Calculated properties

PdSmP (P63/mmc), Pd-site Cu, 1 in 8 by DFT-PBEsol → unit-cell edge length a 4.120 angstrom, lattice parameter c 7.913 angstrom, mean distance between the dopant and its 3 nearest neighbours 2.303 angstrom, per-atom volume change ΔV/V0 -0.668 %
Cu3AuBa2As4 (P-4m2) by DFT-r2SCAN → unit-cell edge length a 4.502 angstrom, lattice parameter c 10.22 angstrom
ZnAgY4 (P4/mmm) by DFT-r2SCAN → unit-cell edge length a 3.577 angstrom, lattice parameter c 12.66 angstrom
Sr2SnO4 (distrontium stannate) (Pbam) by DFT-r2SCAN → unit-cell edge length a 6.088 angstrom, b-axis lattice constant 10.10 angstrom, lattice parameter c 3.371 angstrom
Pd5Al3 (Pbam) by DFT-r2SCAN → unit-cell edge length a 5.377 angstrom, b-axis lattice constant 10.51 angstrom, lattice parameter c 4.046 angstrom [expt.: a = 5.35, b = 10.41, c = 4.03 Å (diffraction, on the paper's own axes)]
Bi4MgO8 (P-1), O-site N (next to 3 Bi), 1 in 16 by DFT-r2SCAN → unit-cell edge length a 6.263 angstrom, b-axis lattice constant 6.325 angstrom, lattice parameter c 6.390 angstrom, mean distance between the dopant and its 3 nearest neighbours 2.189 angstrom, per-atom volume change ΔV/V0 -0.677 %
Fe2MnSi (Fm-3m) by DFT-PBEsol → unit-cell edge length a 5.522 angstrom [expt.: a = 5.663 Å (L21, 298 K)]
Zn20S4TeSe15 (P1) by DFT-HSE06 → unit-cell edge length a 10.60 angstrom, b-axis lattice constant 10.60 angstrom, lattice parameter c 10.60 angstrom